Computed values

optB88-vdW predicts that Co2AgAl (P-6m2) has a net moment of 0.42 μB/atom. DFT (PBEsol) gives Sr3Hf2ZrO9 (P-3m1) a lattice constant a of 5.810 Å, a lattice constant c of 7.116 Å, a density of 6.825 g/cm³ and a mean distance to the nearest neighbour of 2.220 Å. r2SCAN meta-GGA predicts that NbHf₆C₄N₃ (R3m) has an energy of formation of -1.38 eV/atom. MACE-MPA-0+D3(BJ) (machine-learned potential) predicts that Sb2Te3 (R-3m) (-4.5% biaxial strain in the (0001) plane, other dimensions held) (remark: without LO-TO splitting) has a top optical phonon of 183 cm-1. As measured, unstrained Sb2Te3 (R-3m) has a highest zone-centre phonon of 166.4 cm⁻¹ (Raman). optB88-vdW gives TaSnS2Se2 (P3m1) (-1.6% biaxial strain in the (0001) plane) a volume of 22.8 Å³/atom. PBE+D3(BJ) gives Ga₄TeSeS₂ (P3m1) a lowest optical phonon at the zone centre (negative if imaginary) of 23.46 cm⁻¹. DFT (PBE) predicts that dolomite-type SrB₂SnO₆ has a static permittivity of 9.6. DFT (PBE) gives NbTaO₄ (P2₁/c) (keeping the TaIrO₄ lattice) a density of states within about 0.4 eV of the Fermi level of 0.744 states/eV per atom. HSE06@PBE predicts that InGa3Te4 (P3m1) has a computed smallest direct gap of 0.852 eV. PBE+D3(BJ) predicts that PtS₂ (P3̄m1) ((0001)-plane biaxial strain: -0.8%) has a lattice constant a of 3.555 Å, a lattice constant c of 4.726 Å, a density of 8.319 g/cm³, a mean distance to the nearest neighbour of 2.389 Å, a shortest distance from Pt to its first shell of neighbours of 2.389 Å and a longest distance from Pt to its first shell of neighbours of 2.389 Å. In the lab, unstrained PtS2 (CdI2 type, P-3m1) shows a = 3.544, c = 5.029 Å. In the lab, unstrained PtS2 (P-3m1) shows a density of 7.66 g/cm³ (298 K). PW91 predicts that hexagonal diamond Si (P63/mmc) (+1% uniaxial strain along [1-100], other dimensions held) has a lowest optical phonon at the zone centre (negative if imaginary) of 104.0 cm⁻¹. rev-vdW-DF2 predicts that MoWTe₄ (P6̄m2) ((0001)-plane biaxial strain: +1%) has a mean electron mass of 0.48 m_e. PBE+D3 gives InAg₂Mg (Fm3̄m) (uniaxial strain ε = -4.5% along [111]) a uniaxial stress, positive in tension of -6.400 GPa. DFT (PBE) predicts that kappa-phase FeW₄Hf₉ has a net moment of 0.00 μB/atom. DFT-LDA gives gray As (R-3m) (+2.4% uniaxial strain along [1-100], other dimensions held) an energy relative to the unstrained cell of 5.920 meV/atom and a uniaxial stress, positive in tension of 3.789 GPa. DFT (PBEsol) predicts that Al₃Au (Fm3̄m) (keeping the AuGa₃ lattice) has a computed band gap of 0.00 eV. PET-MAD-S 1.6 (machine-learned potential) gives InAl₃Zn₂Se₈ (C2) (remark: without LO-TO splitting) a top optical phonon of 380 cm-1. DFT (PBE) predicts that HfSiO₄ (Cmmm) has a computed band gap of 2.01 eV. Experimentally, HfSiO4 (amorphous) has a band gap of 6.0 eV. GFN1-xTB (tight binding) predicts that AlGa₃As₄ (P3m1) (uniaxial strain ε = +3.6% along [0001]) has a volume of 24.0 Å³/atom. DFT (PBE) predicts that CuMgO₂ (Pmn2₁) has a volume of 12.0 Å³/atom. r2SCAN meta-GGA gives W₃Ti₂ (Fmmm) ((010)-plane biaxial strain: -1.5%) a density of states within about 0.2 eV of the Fermi level of 1.036 states/eV per atom, an energy relative to the unstrained cell of 8.047 meV/atom and a mean in-plane stress, positive in tension of -5.483 GPa. DFT (PBEsol) predicts that KScZr2O6 (Amm2) has a hole mass (harmonic mean over directions) of 1.797 m_e. DFT (PBE) gives ZnMgTe₂ (R3m) a volume of 32.9 Å³/atom. r²SCAN+D3(BJ) gives Mg2Pb (Fm-3m) (+1% uniaxial strain along [110]) a volume of 26.5 Å³/atom. When unstrained Mg2Pb (Fm-3m) is measured, the volume is 26.38 Å³/atom (293 K, diffraction).